Formula  Symmetry  Functional  Remark  Average volume per atom [Å³ per atom]  measured
orthorhombic In2Ga3P4As  Imm2, No. 44  r2SCAN meta-GGA  -  23  -
hexagonal SrAl2  P6/mmm, No. 191  DFT (PBEsol)  -  26  -
K2LiRhH6  Fm-3m  DFT (PBEsol)  -  12  -
chalcopyrite CdSnSb2  -  DFT (PBEsol)  -  34  -
rhombohedral KPF6 (potassium hexafluorophosphate)  R-3, No. 148  r2SCAN meta-GGA  -  13  KPF6 (Pa-3): volume 14.32 Å³/atom (diffraction)
monoclinic SrIn2I4  C2/m, No. 12  HSE06 hybrid DFT  -  46  -
monoclinic SrTa2O6 (strontium metatantalate)  C2/m, No. 12  MACE-MPA-0+D3(BJ) (machine-learned potential)  -  15  SrTa2O6 (Pnma): volume 13.12 Å³/atom (diffraction)
Cs2MgSi  Cmcm  B1WC  -  40  -
trigonal PdAuAgIn2  P3m1, No. 156  PET-OMat-S (machine-learned potential)  -  21  -
trigonal Ca2PdPtO6  P312, No. 149  HSE06 hybrid DFT  -  14  -
Hf3Cu2Al7  R-3m  r2SCAN meta-GGA  -  16  -
monoclinic Sr2ZnGeN  P21/m, No. 11  DFT (PBEsol)  -  23  -
cubic ZrTaCo4  F-43m, No. 216  r2SCAN meta-GGA  doubtful  13  -
monoclinic Zr4PtZn  C2/m, No. 12  DFT (PBEsol)  -  20  -
orthorhombic ZnSiO3 (zinc metasilicate)  Pnma, No. 62  SevenNet-l3i5 (machine-learned potential)  -  9  ZnSiO3 (C2/c): volume 11.05 Å³/atom (diffraction)
monoclinic Tl2RuCl2Br4  C2/m, No. 12  r2SCAN meta-GGA  -  29  -
HgInPS  Cm  PET-MAD-S 1.6+D3(BJ) (machine-learned potential)  -  25  -
orthorhombic Ti6CoCu5  Cmm2, No. 35  EAM (force field)  -  15  -
ZnCuO2  P4/mmm  vdW-DF3-opt2  -  10  -
BeO  P42/mnm  DFT (PBEsol)  -  7  volume 6.97 Å³/atom (diffraction)
tetragonal Ti2Ga5  P4/mbm, No. 127  DFT (PBEsol)  -  16  -
monoclinic SnPb3Se4  C2/m, No. 12  GFN1-xTB (tight binding)  -  27  -
tetragonal TiPtAl2  P4/mmm, No. 123  MACE-MPA-0 (machine-learned potential)  -  15  -
HfTaS2Se2  Cm  optB88-vdW  -  22  -
LaScHfPt2  F222  r2SCAN meta-GGA  -  23  -
tetragonal V7Co  I4/mmm, No. 139  r2SCAN meta-GGA  -  13  -
rhombohedral In3GaAl2P3Sb2As  R3, No. 146  DFT (PBEsol)  -  26  -
orthorhombic Ag3Cu5  Cmmm, No. 65  EAM (force field)  -  14  -
As2OS2  P1  SevenNet-0+D3(BJ) (machine-learned potential)  -  20  -
hexagonal Sc3RuAl3Sn2  P-62m, No. 189  r²SCAN+rVV10  -  19  -
tetragonal Sr2HgPd4Sb3  P-4m2, No. 115  PET-OMAD-S (machine-learned potential)  -  23  -
tetragonal TiIr2Ga  I4/mmm, No. 139  PET-OMat-S (machine-learned potential)  -  15  -